DFT results

Sc₂Si₄O₁₁ (space group P1̄, No. 2) / LDA / average electron effective mass: 1.87 m_0
Ru₅RhPt₂ (space group P3m1, No. 156) / optB88-vdW / near-Fermi-level density of states (DOS, window half-width ≈ 0.2 eV): 1.045 states/eV per atom
TiW3S6Se2 (space group R-3m) / LDA (remark: doubtful: it includes the strain energy of another functional's geometry) / ΔH_f: -0.77 eV atom⁻¹
MnGa₄ (space group Im3̄m, No. 229), biaxially strained by +2% in the (110) plane / LDA (VWN) (remark: not the ground state) / near-Fermi-level density of states (DOS, window half-width ≈ 0.2 eV): 0.515 states/eV per atom / near-E_F spin polarization: 38.68 % / largest atomic spin magnetic moment: 0.509 μB; vs experiment: MnGa4 (Im-3m): ordered moment = 0.8 μB (for Mn, at 1.5 K, by neutron powder diffraction, on a polycrystal)
La₂Ni₄CoSi₃ (space group P4̄m2, No. 115), under +1.8% shear between [100] and [001] / PBEsol / near-Fermi-level density of states (DOS, window half-width ≈ 0.2 eV): 0.908 states/eV per atom / near-E_F spin polarization: -22.52 % / largest atomic spin magnetic moment: 1.569 μB / energy relative to the unstrained structure: 1.083 meV atom⁻¹ / tangential stress: 1.232 GPa
AuCu3-type UAl₃ / HSE06 / near-Fermi-level density of states (DOS, window half-width ≈ 0.4 eV): 0.320 states/eV per atom / largest atomic spin magnetic moment: 2.361 μB
Cs₂YScSe₄ (space group P3̄m1, No. 164) / HSE06 / calculated direct gap E_g,dir: 3.258 eV / isotropic shear modulus μ (Hill approximation): 23.33 GPa / Hill-averaged Young's modulus: 58.31 GPa / elastic constant C11: 68.85 GPa / elastic constant C12: 23.78 GPa / elastic constant C13: 21.40 GPa
C12H10Se2 (space group P21/c) / LDA / calculated direct gap E_g,dir: 2.006 eV
PtCuGaZn (space group F4̄3m, No. 216) / r2SCAN / calculated E_gap: 0.00 eV
Sb4S3Se3, sheet, +1% biaxial strain in its plane / r2SCAN / average electron effective mass: 0.22 m_0
Ga₃AlN₄ (space group Cm, No. 8) / HSE06@PBE / calculated E_gap: 3.71 eV; vs experiment: Al0.25Ga0.75N (alloy): optical gap = 4.2 eV (film, nanostructure, 10 K, approximate absorption edge, waveguide layer in GaN quantum dot heterostructure, photoluminescence excitation)
Sc₃HfN₄ (space group Cmmm, No. 65), -2% uniaxial strain parallel to [001] / optB88-vdW / near-Fermi-level density of states (DOS, window half-width ≈ 0.2 eV): 0.145 states/eV per atom
Pd₁₂NiSn₃ (space group P4/mmm, No. 123) / r2SCAN (remark: doubtful: it includes the strain energy of another functional's geometry) / ΔH_f: -0.33 eV atom⁻¹
AgSbTe₂ (space group Cmmm, No. 65) / HSE06 / mean atomic volume: 27.8 Å³/atom; vs experiment: AgSbTe2 (P4/mmm): volume = 27.91 Å³/atom (293 K, diffraction)
Ti₂CuAl₂ (space group I4mm, No. 107), +2% biaxial strain in (001), no Poisson relaxation / WC / near-Fermi-level density of states (DOS, window half-width ≈ 0.2 eV): 0.700 states/eV per atom
Cd₂SeTe (space group P3m1, No. 156) / PBEsol / bulk modulus: 46 GPa
Sn2SSeTe2 (space group P2) / HSE06 / strong optical absorption onset E_onset at 10 μm⁻¹: 1.475 eV / R at 589 nm: 55.02 % / refractive index at 589 nm: 4.713 / extinction coefficient κ (λ = 589 nm): 3.045 / refractive index at 193 nm: 1.375 / extinction coefficient κ (λ = 193 nm): 2.118
Pt₅AgSi (space group P4/mmm, No. 123) / LDA+SOC / mean atomic volume: 15.1 Å³/atom
HfTe5 (space group Cmcm), -4.5% uniaxial strain along [100] / PET-MAD-S 1.6+D3(BJ) (machine-learned potential) / mean atomic volume: 32.3 Å³/atom; vs experiment: unstrained HfTe5 (Cmcm): volume = 32.95 Å³/atom (diffraction)
KBrI₆ (space group C2/m, No. 12) / BEEF-vdW (remark: doubtful: it includes the strain energy of another functional's geometry) / ΔH_f: -0.65 eV atom⁻¹
Y₄In₂O (space group P2₁/m, No. 11), biaxially strained by +2% in the (001) plane / MACE-MPA-0 (machine-learned potential) / mean atomic volume: 27.2 Å³/atom
Tl2Te (space group P-3m1) / HSE06 / calculated E_gap: 0.40 eV
BaPtIrSi2 (space group I-4m2) / r2SCAN / ΔH_f: -0.86 eV atom⁻¹
Nb₃Mo₃Ni₂ (space group P4mm, No. 99) / PBEsol / calculated E_gap: 0.00 eV